Calculated properties

Q: What does DFT-HSE06 give for CaLaIn4 in Imm2, no. 44?
A: The Debye temperature (elastic) is 223.8 K.

Task: estimate the DFT-HSE06 result for CdV2Te4 in C2/m, no. 12 (in the unit cell of MgV2Te4).
Answer: total magnetic moment per atom 0.57 μB/atom

Task: estimate the DFT-PBEsol result for TiV3 in P4/mmm, no. 123.
Answer: mean density of states in a window of roughly ±0.2 eV centred on EF 1.964 states/eV per atom, mean carrier speed at the Fermi energy 3.142 10⁵ m/s, Voigt–Reuss–Hill shear modulus 31.33 GPa, polycrystalline Young's modulus (Hill) 88.57 GPa, C11 213.6 GPa and C12 158.4 GPa

Task: estimate the SevenNet-0 (machine-learned potential) result for Y2Ni2Te in P-6m2 (+2% biaxial strain in the (0001) plane) (remark: without LO-TO splitting).
Answer: highest Γ-point phonon frequency 156 cm^-1

Q: What does r2SCAN-L give for beta-zirconium monosilicide in Cmcm, no. 63?
A: The cell volume per atom is 17.6 Å^3/atom.
Experiment gives it a volume of 17.49 Å³/atom (diffraction).

Q: What does SevenNet-l3i5 (machine-learned potential) give for Mg2SiO4 in Cmc21 (+1.2% biaxial strain in the (001) plane)?
A: The strain energy Es is 2.499 meV per atom and the mean in-plane stress (negative in compression) is 3.616 GPa.

Q: What does DFT-PBEsol give for ordered Si1.5Ge1.5N4 in R-3m, no. 166 (remark: without LO-TO splitting)?
A: The highest Γ-point phonon frequency is 880 cm^-1.

Q: What does PET-OMat-S (machine-learned potential) give for VTiSi in P4/nmm?
A: The K0 is 149 GPa.

Task: estimate the AM05 result for Mo4Ru3Al in P4/mmm, no. 123 (in the unit cell of Ta4Ru3Al).
Answer: mean density of states in a window of roughly ±0.2 eV centred on EF 1.036 states/eV per atom

Task: estimate the r2SCAN+D4 result for ZnO in P63mc (+0.5% biaxial strain in the (11-20) plane).
Answer: strain energy Es 0.354 meV per atom and mean in-plane stress (negative in compression) 0.975 GPa

Q: What does DFT-r2SCAN give for Rb4BeAs2 in R-3m (on the lattice of Cs4BeAs2)?
A: The average nearest-neighbor distance is 2.986 Å and the avg. 1NN shell distance (Rb site) is 4.150 Å.

Q: What does DFT-r2SCAN give for MoPt5 in Cmmm, no. 65 (in the unit cell of FePt5)?
A: The lowest optical phonon frequency at Γ (imaginary shown as negative) is 100.1 cm^-1.

Q: What does DFT (LDA) give for Y2Sc6O in Fm-3m, no. 225?
A: The mean density of states in a window of roughly ±0.2 eV centred on EF is 1.441 states/eV per atom.

Q: What does DFT-PBEsol give for SrCa3Te2S2 in Cmmm, no. 65 (+1.5% biaxial strain parallel to (001))?
A: The calculated minimum direct band gap is 1.636 eV.

Q: What does DFT-HSE06 give for K2GaAlO4 in I-4?
A: The volumetric mass density is 3.334 g/cm3, the average nearest-neighbor distance is 2.015 Å, the cell length a is 5.541 Å, the lattice parameter c is 7.752 Å and the mean distance between the potassium site and the 4 closest atoms is 2.730 Å.

Q: What does DFT-HSE06 give for strontium orthosilicate in P2_1/m, no. 11?
A: The calculated VBM–CBM gap is 6.15 eV.

Task: estimate the r2SCAN+rVV10 result for TiPt3S3Se5 in Pm, no. 6 (remark: doubtful: it includes the strain energy of another functional's geometry).
Answer: formation energy per atom -0.66 eV atom⁻¹

Q: What does DFT-PBEsol give for SrTa2S5O in Cm (remark: doubtful)?
A: The harmonic average of the effective mass of holes over crystal directions is 0.744 mₑ.

Q: What does rSCAN give for zinc-blende BeS in F-43m (+3% biaxial strain in the (001) plane, other dimensions held)?
A: The calculated VBM–CBM gap is 3.46 eV.
Experiment gives unstrained BeS (F-43m) a band gap of 5.5 eV.

Q: What does SCAN give for Ni2PdIn in P4/mmm (remark: doubtful)?
A: The mean carrier speed at the Fermi energy is 3.223 10⁵ m/s.

Task: estimate the MACE-MPA-0 (machine-learned potential) result for Hf4RhIn in P4/mmm, no. 123.
Answer: cell volume per atom 20.5 Å^3/atom

Q: What does DFT (LDA) give for ordered Ti0.5Zr0.5Zn in Fm-3m, no. 225 (in the unit cell of HfZrZn2)?
A: The calculated VBM–CBM gap is 0.00 eV.

Q: What does DFT-HSE06 give for Ti4TaAg3 in P4/mmm, no. 123?
A: The lowest optical phonon frequency at Γ (imaginary shown as negative) is 47.93 cm^-1.

Task: estimate the HSE06+D3(BJ) result for V8SeS3 in I4mm.
Answer: mean density of states in a window of roughly ±0.4 eV centred on EF 0.393 states/eV per atom and enthalpy of mixing ΔH_mix from the P4/nmm end members V2S and V2Se 4.789 meV per atom

Q: What does DFT-PBEsol give for MgYScCo2 in I-4m2, no. 119?
A: The K0 is 90 GPa.

Q: What does DFT-r2SCAN give for sodium yttrium oxide in P6_3/mmc, no. 194 (+1% [11-20] uniaxial strain)?
A: The lowest optical phonon frequency at Γ (imaginary shown as negative) is 33.75 cm^-1, the average electronic part of the relative permittivity is 3.335 and the directionally averaged long-wavelength refractive index is 1.826.

Task: estimate the DFT-PBEsol result for ordered ZnS0.4Se0.6 in Imm2, no. 44 (-2.4% [010] uniaxial strain).
Answer: εs 9.7

Task: estimate the PET-OMat-S (machine-learned potential) result for Nb2Co2GaBi in I-42d, no. 122.
Answer: K0 146 GPa

Task: estimate the SevenNet-l3i5 (machine-learned potential) result for barium orthogermanate in Ama2, no. 40.
Answer: cell volume per atom 18.7 Å^3/atom

Q: What does PET-MAD-S 1.6 (machine-learned potential) give for WIrGe in F-43m, no. 216 (remark: without LO-TO splitting)?
A: The highest Γ-point phonon frequency is 218 cm^-1.

Q: What does PBEsol+SOC give for TiIr2Ga in Fm-3m, no. 225?
A: The mean density of states in a window of roughly ±0.2 eV centred on EF is 1.152 states/eV per atom.

Task: estimate the rev-vdW-DF2 result for CaZr2Ir2 in I4/mmm, no. 139.
Answer: mean density of states in a window of roughly ±0.2 eV centred on EF 0.714 states/eV per atom